WMoIrAg (space group Pmm2) (on the lattice of WMoIrCu) was studied in GGA-PBEsol, where its calculated electronic band gap equals 0.00 eV.
Co4GeSi3 (space group R3) (+1% biaxial strain in the (0001) plane) was studied in mBJ, where its calculated electronic band gap equals 0.00 eV.
ordered Ge0.75Si0.25O2 (space group C2) was studied in r²SCAN, where its calculated electronic band gap equals 4.48 eV.
Cr3P (space group I-42m) (-1% biaxial strain in the (110) plane) was studied in GGA-PBE, where its calculated electronic band gap equals 0.00 eV.
In the lab, Sr2CdTeO6 (P21/c) shows a band gap of 3.8 eV (powder, diffuse reflectance). Sr2CdTeO6 (space group C2/m) was studied in r²SCAN, where its calculated electronic band gap equals 2.51 eV.
Within DFT-LDA, sodium lanthanum titanate (space group P4/mmm) (+1.6% uniaxial strain along [110]) is found to have a calculated electronic band gap of 1.85 eV.
Ru2IrCuAl4 (space group Pmmm) (+2.25% biaxial strain in the (100) plane) was studied in GGA-PBE, where its calculated electronic band gap equals 0.00 eV.
AlInO3 (space group Imma) (+2% biaxial strain in the (010) plane) was studied in PW91, where its calculated electronic band gap equals 1.49 eV.
Mg4SnGeSi2N8 (space group P1) (+2.25% uniaxial strain along [100], other dimensions held) was studied in GGA-PBEsol, where its calculated electronic band gap equals 2.54 eV.
When Al0.5In0.5N (alloy, wurtzite, P63mc) is measured, the optical gap is 2.56 eV (film, sputtered on sapphire, degenerate n-type 10^20-10^21 cm-3, Burstein-Moss shifted). InAlN2 (space group P4/mmm) was studied in r²SCAN, where its calculated electronic band gap equals 1.87 eV.
Within GGA-PBE, Ga4P2AsSb (space group Pmm2) is found to have a calculated electronic band gap of 0.20 eV.
HgCd5S5Se (space group P31m) was studied in PBE0, where its calculated electronic band gap equals 2.47 eV.
Within SCAN, AlGa2P2N (space group P3m1) is found to have a calculated electronic band gap of 0.00 eV.
ZrSiC2 (space group R3m) (+1.6% uniaxial strain along [0001]) was studied in GGA-PBE, where its calculated electronic band gap equals 0.94 eV.
Within GGA-PBE, MgTm (space group Pm-3m) is found to have a calculated electronic band gap of 0.00 eV.
Within GW (G0W0 from PBE), monoclinic caustic soda (space group P21/m) (+1.6% uniaxial strain along [001]) is found to have a calculated electronic band gap of 5.61 eV.